[r²SCAN] Bi2O2S in P-3m1, -2% biaxial strain in the (0001) plane: V/N = 18 Å³ per atom
[BLYP] ferroelectric orthorhombic zirconium dioxide, +3.6% shear deformation between [001] and [010]: E_strained − E_unstrained = 3.531 meV/atom, shear stress σ_s = 2.587 GPa
[PET-MAD-S 1.6 (machine-learned potential)] orthorhombic copper germanium selenide, +0.5% biaxial strain parallel to (001) (remark: without LO-TO splitting): maximum zone-center phonon frequency (no LO-TO splitting) = 260 cm⁻¹
[r²SCAN+SOC] Au1 Li1 Mg1 Ti1 in F-43m: V/N = 16 Å³ per atom
[r²SCAN+SOC] Hf2 N6 Ti3 Zr1 in C2/m, -1.6% strain applied along the [100] axis: electronic DOS in a window of about ±0.4 eV centered on the Fermi energy = 0.381 states/eV per atom, E_strained − E_unstrained = 3.451 meV/atom, uniaxial stress (tension positive) = -6.528 GPa
[r²SCAN] Nb1 Ta2 W3 in P-3m1: ρ(300 K) = 8 μΩ·cm
[PET-OMAD-S (machine-learned potential)] Mg2Zn3Al in R-3m, +1.6% biaxial strain in the (0001) plane, other dimensions held (remark: without LO-TO splitting): maximum zone-center phonon frequency (no LO-TO splitting) = 343 cm⁻¹
[WC] Ta3C2S in P63/mmc: calculated band gap E_g = 0.0 eV
[PET-OMAD-S (machine-learned potential)] Mo2 Nb1 Ru1 in Imm2: bulk modulus B = 245 GPa
[LDA] Br1 Cd1 Cl2 K1 in P4/mmm: V/N = 28 Å³ per atom
[r²SCAN] Bi1 Cd4 P2 Rb1 in R-3m: lowest optical phonon frequency at Γ (imaginary shown as negative) = 26.09 cm⁻¹
[GFN1-xTB (tight binding)] SC16 gallium(III) arsenide: lowest optical phonon frequency at Γ (imaginary shown as negative) = 52.93 cm⁻¹
[r²SCAN+D3(BJ)] selenium(IV) oxide (SeO₂) in P4₂/mbc, +1.5% shear deformation between [110] and [001]: nearest-neighbor distance averaged over all atoms = 1.687 angstrom, shortest Se nearest-neighbour distance = 1.629 angstrom, maximum first-shell bond length around selenium = 1.806 angstrom
[HSE06] Ba4 Ge3 O10 in I4/mmm, -1.5% strain applied along the [110] axis: calculated band gap E_g = 2.2 eV
[rVV10] InPS3 in Cmc21: V/N = 22 Å³ per atom
[r²SCAN+D3(BJ)] 1T-tin(IV) sulfide: unit-cell edge length a = 3.658 angstrom, c-axis length = 5.945 angstrom, crystallographic density D_x = 4.406 g/cm3, nearest-neighbor distance averaged over all atoms = 2.569 angstrom, shortest Sn nearest-neighbour distance = 2.569 angstrom, maximum first-shell bond length around tin = 2.569 angstrom; vs experiment: a = 3.65, c = 5.9 Å (1T layered), density 4.5 g/cm³ (berndtite, synthetic)
[HSE06] Cl2 Hf1 Te1 in R3m: V/N = 22 Å³ per atom
[r²SCAN] AgAlO2 in Pna21, +1.5% uniaxial strain along [001]: unit-cell edge length a = 5.366 angstrom, unit-cell edge length b = 6.923 angstrom, c-axis length = 5.499 angstrom, crystallographic density D_x = 5.425 g/cm3, nearest-neighbor distance averaged over all atoms = 1.908 angstrom, shortest O nearest-neighbour distance = 1.759 angstrom; vs experiment: AgAlO2 (Pna21): a = 5.431, b = 6.98, c = 5.375 Å (diffraction, on the paper's own axes)
[HSE12s] LiScAuAl in F-43m: effective mass of electrons = 0.62 m_e
[PBEsol] Hf3ZrGe4 in Cm: calculated band gap E_g = 0.0 eV
[HSE06] Ni1 Sb1 Sn1 in Pmn2₁: calculated band gap E_g = 0.0 eV
[PBEsol] cubic BAs in F-43m, +2% uniaxial strain along [001], other dimensions held: calculated lowest direct bandgap = 3.129 eV; vs experiment: unstrained BAs (F-43m): smallest direct gap 4.12 eV (298 K, ellipsometry)
[PBEsol+U] CdZn3Se4 in P-4m2, +1.5% biaxial strain in the (110) plane, other dimensions held: calculated band gap E_g = 1.0 eV; vs experiment: CdZn3Se4 (alloy, F-43m): band gap 2.46 eV (film, 15 K, photoluminescence)
[SevenNet-0 (machine-learned potential)] scheelite-type barium molybdate, +1.6% strain applied along the [100] axis: V/N = 18 Å³ per atom; vs experiment: unstrained BaMoO4 (I41/a): volume 16.67 Å³/atom (298 K, diffraction)